Simulation summary

r2SCAN+rVV10 run on Sn2AsI2 (P-3m1) finished: atomic volume = 32 A^3/atom
r2SCAN+rVV10 run on yttrium ruthenium iodide Y2RuI2 (P21/m), spin-unpolarized finished: atomic volume = 30 A^3/atom
r2SCAN meta-GGA run on TlI-type AgCl finished: atomic volume = 20 A^3/atom [expt.: AgCl (Fm-3m): volume 21.33 Å³/atom (diffraction)]
GGA-PBEsol run on YCdPb (I4/mmm) finished: atomic volume = 25 A^3/atom
r2SCAN meta-GGA run on MgTaN2 (R-3m) finished: atomic volume = 10 A^3/atom
r2SCAN meta-GGA run on lithium tantalum hydride Li2TaH5 (R-3m) finished: atomic volume = 8 A^3/atom
r2SCAN+rVV10 run on EuZnCl4 (I41/a) finished: atomic volume = 24 A^3/atom
r2SCAN meta-GGA run on titanium ruthenium antimonide Ti5Ru6Sb3 (R3m) finished: atomic volume = 17 A^3/atom
GGA-PBE run on lutetium yttrium carbide LuY2C6 (I4/mmm) finished: atomic volume = 14 A^3/atom
r2SCAN+rVV10 run on InGa2AsP2 (Imm2) finished: atomic volume = 23 A^3/atom
r2SCAN meta-GGA run on technetium carbide Tc3C (R-3m) finished: atomic volume = 12 A^3/atom
r2SCAN meta-GGA run on beryllium uranium oxide BeUO4 (I41/amd) finished: atomic volume = 11 A^3/atom
r2SCAN+rVV10 run on MoO3·2H2O (P1) finished: atomic volume = 11 A^3/atom
rev-vdW-DF2 run on Zr3I2Br4 (Cm) finished: atomic volume = 27 A^3/atom
r2SCAN+rVV10 run on PbGeS3 (Cmc21) finished: atomic volume = 26 A^3/atom
r2SCAN+rVV10 run on orthorhombic ZnSb finished: atomic volume = 24 A^3/atom [expt.: volume 24.41 Å³/atom (diffraction)]
r2SCAN meta-GGA run on ullmannite-type BiIrTe finished: atomic volume = 24 A^3/atom
GGA-PBE run on Ba7HgTe6 (C2/m) finished: atomic volume = 44 A^3/atom
r2SCAN meta-GGA run on potassium gallium oxide K3GaO3 (C2/m) finished: atomic volume = 18 A^3/atom
r2SCAN meta-GGA run on LiPt intermetallic (P-6m2) finished: atomic volume = 14 A^3/atom [expt.: volume 13.62 Å³/atom (diffraction)]
r2SCAN+rVV10 run on Chevrel-phase CuMo3S4 (P-1) finished: atomic volume = 17 A^3/atom
GGA-PBEsol run on HoVO4 (I41/a) finished: atomic volume = 11 A^3/atom [expt.: HoVO4 (I41/amd): volume 12.98 Å³/atom (diffraction)]
vdW-DF-cx run on KBaSeCl (R3m) finished: atomic volume = 34 A^3/atom
r2SCAN meta-GGA run on Ca2ZnP2 (Cmc21) finished: atomic volume = 22 A^3/atom